Computed values

Compound; Space group; Case; Functional; Remark; Result; observed
GaAlN2; Cm; -1% biaxial strain in the (010) plane; GGA-PBE; -; average electron effective mass 0.24 mₑ; -
hexagonal-diamond germanium; P6₃/mmc; uniaxial strain ∥ [112̄0]: +2.4%; Tersoff (force field); -; "strain energy 5.825 meV atom⁻¹; longitudinal stress in uniaxial tension (+) or compression (−) 3.396 GPa"; -
MgIn₃; Pm3̄m; -; PET-OMat-S (machine-learned potential); without LO-TO splitting; top zone-centre optical mode 151 cm^-1; -
PbTiO3; Pm-3m; on the lattice of PbZrO3; GW (G₀W₀@PBE); -; calculated Eg (direct) 2.716 eV; -
ordered Ge₁.₅Si₁.₅N₄; R3; -; PW91; -; average electron effective mass 0.36 mₑ; -
RbAg₂I₃; Cmcm; -; GGA-PBEsol; -; "shear sound speed (polycrystalline) 1.082 km/s; θD from the mean sound velocity 107.8 K"; -
CdSnS₃; R32; applied [0001]–[112̄0] shear of +1.5%; GGA-PBEsol; -; "⟨dNN⟩ 2.555 angstrom; shortest Cd–X distance (X in the first shell) 2.548 angstrom; longest Cd bond length in the first coordination shell 2.825 angstrom"; -
Si6C5Ge; P3m1; -; r2SCAN+rVV10; doubtful: it includes the strain energy of another functional's geometry; formation energy per atom -0.10 eV atom⁻¹; -
titanium dioxide; P4₂/mnm; in the GeO₂ lattice; PBE0; -; calculated energy gap 4.40 eV; unstrained TiO2 (rutile, P42/mnm): band gap = 3.0 eV
ordered Cd₀.₂Mg₀.₈S; P3m1; -; PET-OMat-S (machine-learned potential); -; min. optical phonon freq. at Γ (imag. as negative) 25.68 cm^-1; -
CuInO2; P4mm; at 12 GPa; TPSS; -; "DOS near EF (about ±0.2 eV) 0.262 states/eV per atom; mean Fermi velocity ⟨vF⟩ 6.194 10⁵ m/s"; -
GeSb₂S₄; -; sheet; vdW-DF-cx; doubtful; VBM depth below vacuum 5.98 eV; -
GaAlO₃; Cm; biaxial ε∥ = -0.8%, (001) plane; PET-MAD-S 1.6 (machine-learned potential); -; "strain energy 1.510 meV atom⁻¹; average in-plane normal stress (+ tensile, − compressive) -3.107 GPa"; -
rhombohedral ScCuO₂; -; uniaxial strain ∥ [0001]: -1.2%; GGA-PBEsol; -; static relative permittivity 13.4; -
Hf₃SnS₈; P3̄m1; biaxial ε∥ = +1%, (0001) plane; PBE0@PBE; -; calculated energy gap 2.45 eV; -
TaVO₅; Pm; -; GGA-PBE; -; volume 12.9 Å^3/atom; TaVO5 (Pnma): volume = 16.19 Å³/atom (diffraction)